According to r2SCAN, averaged at 300 K, TlCaI3 in Cmcm, no. 63 has a mean hole mass of 1.68 mₑ.

At the PBE, for the best-conducting or the mean polarisation level, Mg6Pd in I4/mmm, no. 139 (wavelength: 532, thickness: 10) shows an energy of the lowest plasmon for the best-conducting or the mean polarisation of 10.56 eV.

At the DFT (r2SCAN) level, LiMnCuGe2 in P4/nmm, no. 129 shows a volume of 16.8 Å³ per atom.

At the DFT (r2SCAN) level, BeSiS in Pnma, no. 62 shows a magnetic moment of 0.00 μB per atom.

At the DFT (r2SCAN) level, Li2In3 in I4_1/amd, no. 141 shows a formation energy of -0.31 eV per atom.

According to r2SCAN+rVV10, Si7PH7 in Pm, no. 6 has a volume of 16.4 Å³ per atom.

According to r2SCAN+rVV10, CsPd4Bi5 in P-6m2, no. 187 (wavelength: 633, thickness: 10) has a yellowness b* of 6, a chroma C* of 7, a share of sunlight that a flat surface absorbs of 31 %, a transmittance of daylight through a film 10 nm thick of 31 %, a width of the hyperbolic range of photon energy of 0.02 eV and a contrast of the reflectance between polarisations at 633 nm of 17 points.

According to r2SCAN+rVV10, Ca4IrN3 in P2_1/m, no. 11 has a spin polarisation of the current, negative for the minority spin of 0.0 %, a root-mean-square Fermi velocity of 9.17 10⁵ m/s, a lowest plasma frequency of any direction of 0.07 eV, a resistivity times mean free path of 37.3 10⁻¹⁶ Ω m², a resistivity times mean free path, along the best axis of 12.5 10⁻¹⁶ Ω m² and a highest plasma frequency of 6.01 eV.

At the HSE06, on the structure from r2SCAN+rVV10, of the electrons alone, at long wavelengths level, trisodium hexafluoroaluminate (Na3AlF6) in P-31c, no. 163 shows a refractive index in HSE06 of 1.315 and a birefringence in HSE06 of 0.001. Experimentally, Na3AlF6 (P21/c) has a refractive index of 1.35 (at 5000 nm). Experimentally, Na3AlF6 (cryolite, monoclinic, P21/c) has a size of the birefringence of 0.001 (at 589 nm, maximum birefringence).

According to r2SCAN+rVV10, Y2Tl in P6_3/mmc, no. 194 has a largest atomic moment of 0.39 μB, a magnetisation of 0.13 T, a size of the spin polarisation at Fermi level of 80 % and a lead of parallel spins over the best other order of 22 meV per magnetic atom.

At the r2SCAN+rVV10 level, KTi2As2H in P4/mmm, no. 123 shows a volume of 19.6 Å³ per atom.

At the the Bethe-Salpeter equation (on r2SCAN's bands) level, P8O19 in Pm (gap: G0W0) shows a binding energy of the lowest singlet exciton by the Bethe-Salpeter equation of 1.469 eV, a height of the first bright exciton above the lowest singlet of 0.000 meV, a separation of the lowest singlet from the first that isn't dark of 0.000 meV, a total oscillator strength of the first bright exciton of 1.36 per nm³, a best-polarised oscillator strength of the first bright exciton of 4.1 per nm³ and a height of the lowest singlet exciton above the lowest triplet of 2182.4 meV.

At the DFT (r2SCAN) level, BaPdHg in P-6m2 shows a density of 8.45 g/cm³, an energy above competing phases of 10 meV/atom, a cohesive energy of 2.82 eV/atom and a states at Fermi level of 0.38 per eV per atom.

At the DFT (r2SCAN) level, MnCoAs in Pnma shows a spin polarisation of the current of 14 %, a lowest plasma frequency of any direction of 1.20 eV, a highest plasma frequency of any direction of 1.47 eV, a resistivity times mean free path of 60.7 10⁻¹⁶ Ω m², a resistivity times mean free path, along the best axis of 50.0 10⁻¹⁶ Ω m² and a resistivity times mean free path, along the worst axis of 72.6 10⁻¹⁶ Ω m².

At the r2SCAN+rVV10 level, CuSe in Pa-3 shows a volume of 18.2 Å³ per atom. Experiment gives CuSe (P63/mmc) a volume of 19.31 Å³/atom (diffraction).

According to hybrid DFT (HSE06), K5InB6O12 in C2 has a calculated least direct gap of 4.22 eV.

According to hybrid DFT (HSE06), Tl2Sb2S in P31m, no. 157 has a calculated least direct gap of 0.45 eV and a calculated band gap with spin-orbit coupling of 0.32 eV.

According to r2SCAN, of the electrons alone, at long wavelengths, Rb2ZrAs2 in Ibam, no. 72 has a birefringence of 1.006 and a refractive index of 2.453.

According to DFT-PBE, LiSrAuSbAs in P4/nmm has a density of 6.79 g/cm³, an energy above competing phases of 39 meV/atom, a cohesive energy of 3.09 eV/atom and a states at Fermi level of 0.17 per eV per atom.

According to DFT (r2SCAN), RbLiF2 in I-42d, no. 122 has a magnetic moment of 0.00 μB per atom.

According to r2SCAN+rVV10, BiSbSe2Br2 in P3m1, no. 156 has a hole mass in the heaviest direction of 1.27 mₑ, a density-of-states mass of the holes of 3.42 mₑ, a holes' distance to the next band at their edge of 0.77 eV, a holes' least distance to the next band, among the states near their edge of 0.28 eV and a mean hole mass within the layers of 1.27 mₑ.

According to DFT (r2SCAN), CuZn2GaTe4 in I-42m, no. 121 has a volume of 27.9 Å³ per atom.

According to r2SCAN+rVV10, monoclinic lithium metazirconate has a volume of 10.0 Å³ per atom.

According to DFT (r2SCAN), NaNb3O8 in Cm has a density of 4.46 g/cm³, an energy above competing phases of 36 meV/atom and a cohesive energy of 6.40 eV/atom.

According to G0W0 from r2SCAN, lime (calcia) (start: r²SCAN) has a least direct gap by G0W0 from r2SCAN of 6.89 eV and an excess of the least direct gap over the band gap by G0W0 from r2SCAN of 0.44 eV. When it is measured, the smallest direct gap is 6.88 eV (NaCl type, single crystal, 2 K, direct gap at X point).

According to DFT (r2SCAN), KY(TeO3)2 in Pnma has a density of 4.52 g/cm³, an energy above competing phases of -27 meV/atom and a cohesive energy of 4.69 eV/atom.

At the DFT-PBE level, Hf2Ru3Sb2 in R3m shows a magnetic moment of 0.00 μB per atom.

According to a calculation of effective masses (r2SCAN on HSE06's structure, without spin-orbit coupling), LiHgSeBr in Pmm2, no. 25 has a hole mass in the lightest direction of 0.14 mₑ, a holes' distance to the next band at their edge of 0.62 eV, an electrons' least distance to the next band, among the states near their edge of 1.47 eV, a holes' least distance to the next band, among the states near their edge of 0.54 eV and a mean mass of the heavier carrier in r2SCAN of 0.36 mₑ.

At the DFT (r2SCAN) level, CsCu4As2 in R-3m shows a density of 6.54 g/cm³, an energy above competing phases of 20 meV/atom, a cohesive energy of 3.35 eV/atom and a states at Fermi level of 0.28 per eV per atom.

At the r2SCAN, averaged at 300 K level, BFN (Ba2FeNbO6) in P4/mmm, no. 123 shows a mean hole mass of 0.70 mₑ.

According to DFT (r2SCAN), BaZn2ThO5 in P4/mmm, no. 123 has a magnetic moment of 0.00 μB per atom.

At the HSE06+D3 level, indium selenoiodide (InSeI) in Pnnm, no. 58 shows a volume of 32.9 Å³ per atom. Measurements on InSeI (I41/a) find a volume of 36.45 Å³/atom (diffraction).